Calculated properties

At the PET-MAD-S 1.6+D3(BJ) (machine-learned potential) level, MgZnCl4 (space group P-4m2) shows a single-crystal elastic constant C44 of 10.38 GPa and a Poisson's ratio from the Hill-averaged bulk and shear moduli of 0.303.
According to rVV10, GeBiSb3Te7 (space group P3m1) (remark: doubtful: the gap is so narrow that the bands may be inverted) has a reciprocal of the direction-averaged inverse hole effective mass of 0.059 m_0.
According to PBE, GeSi2O6 (space group C2, monoclinic) (ε_[001] = -2.4%, uniaxial) has a CBM effective mass of 0.54 m_0.
At the BLYP level, Ba2ZnTeO6 (space group Fm-3m, cubic) (ε_biax = -2% in the (001) plane) (remark: doubtful) shows a reciprocal of the direction-averaged inverse hole effective mass of 1.231 m_0.
According to PBE, Hf4C3N (space group Pm-3m, cubic) has a density of states within about 0.2 eV of the Fermi energy of 0.177 states/eV per atom.
According to MACE-MPA-0 (machine-learned potential), FeCo3B4 (space group Cm, monoclinic) has an isotropic shear modulus μ (Hill approximation) of 128.4 GPa, a Young's modulus (Voigt–Reuss–Hill average) of 328.1 GPa, a Poisson's ratio from the Hill-averaged bulk and shear moduli of 0.278, a speed of sound (longitudinal, polycrystalline) of 7.556 km/s, a S-wave velocity of the polycrystalline material of 4.192 km/s and a Debye temperature (elastic) of 699.9 K.
According to PBE, cubic perovskite YAlO3 has a volume per atom of 10.3 Å³/atom. When YAlO3 (P63/mmc) is measured, the volume is 12.34 Å³/atom (diffraction).
According to MEAM (force field), fcc Ca (ε_[001] = -1%, uniaxial) has a total energy per atom referenced to zero strain of 0.145 meV atom⁻¹ and a uniaxial stress (tension positive) of -0.105 GPa.
According to LDA, trigonal Se ([1-100]–[0001] shear strain: +6.75%) (remark: doubtful: the gap is so narrow that the bands may be inverted) has a CBM effective mass of 0.08 m_0.
According to PET-MAD-S 1.6 (machine-learned potential), ordered Mg0.25Cd0.5Hg0.25Se (space group Amm2, orthorhombic) has an isotropic shear modulus μ (Hill approximation) of 15.40 GPa and a Young's modulus (Voigt–Reuss–Hill average) of 41.69 GPa.
At the PBEsol level, ordered Mg0.2Zn0.8O (space group R3m, rhombohedral) (ε_biax = -0.5% in the (0001) plane) shows a theoretical electronic band gap of 0.91 eV. When Mg0.2Zn0.8O (wurtzite, P63mc) is measured, the band gap is 3.58 eV (film, 300 K, UV-Vis transmittance and reflectance).
According to PBEsol, PbSiGe2 (space group P3m1) has a volume per atom of 26.0 Å³/atom.
At the SevenNet-l3i5 (machine-learned potential) level, thortveitite (Sc2Si2O7) (ε_biax = -2% in the (001) plane) shows a total energy per atom referenced to zero strain of 6.909 meV atom⁻¹ and a mean in-plane stress σ∥ (positive = tensile) of -4.745 GPa.
At the PBE level, CuCo2AlO4 (space group C2/m, monoclinic) shows a lattice constant a of 11.67 Å, a b-axis length of 2.882 Å, a lattice constant c of 4.975 Å, a calculated density of 5.462 g/cm3, a mean NN distance of 1.903 Å and an angle β between the conventional lattice vectors a and c of 98.15 °.
According to PBE+D4, ordered In0.75Ga0.125Al0.125N (space group P3m1, trigonal) (ε_[0001] = -4.5%, uniaxial) has a reciprocal of the direction-averaged inverse hole effective mass of 0.211 m_0.
At the PBE+D3(BJ) level, ordered Hf0.5Zr0.5Se2 (space group P-3m1, trigonal) (+2% biaxial (0001) strain at constant perpendicular cell length) shows a mean NN distance of 2.692 Å, a shortest Se nearest-neighbour distance of 2.688 Å and a largest Se–ligand distance in the first coordination shell of 2.697 Å.
At the HSE06@PBE level, baddeleyite-type HfO2 (ε_biax = -3% in the (001) plane) shows a theoretical smallest direct gap of 6.134 eV. In the lab, unstrained HfO2 (monoclinic, P21/c) shows a smallest direct gap of 5.61 eV (powder, 300 K, diffuse reflectance).
According to PET-MAD-S 1.6 (machine-learned potential), InBN2 (space group R3m, rhombohedral) (remark: without LO-TO splitting) has a highest-frequency Γ mode without LO–TO splitting of 1166 cm⁻¹.
According to MS2, Al2SbAs (space group R3m) (-2.4% biaxial strain in the (0001) plane) (remark: doubtful: it includes the strain energy of another functional's geometry) has a total energy per atom referenced to zero strain of 2.218 meV atom⁻¹.
At the SevenNet-0 (machine-learned potential) level, Zn2Sn3O8 (space group P63mc) (-3% biaxial strain in the (0001) plane) shows a total energy per atom referenced to zero strain of 20.77 meV atom⁻¹ and a mean in-plane stress σ∥ (positive = tensile) of -8.897 GPa.
At the PBEsol level, PbCdS2 (space group Pmn2_1, orthorhombic) (fixed PbCdSe2 cell) shows a theoretical smallest direct gap of 1.290 eV.
According to PBE, MnFeB8 (space group P2/m, monoclinic) (ε_[001] = -3%, uniaxial) has a volume per atom of 7.1 Å³/atom.
According to HSE06, Ca3PCl3 (space group Pm-3m, cubic) has a theoretical smallest direct gap of 2.836 eV.
According to PET-OMAD-S (machine-learned potential), Ti3Mo3C5 (space group Cm) has a bulk modulus K of 222 GPa.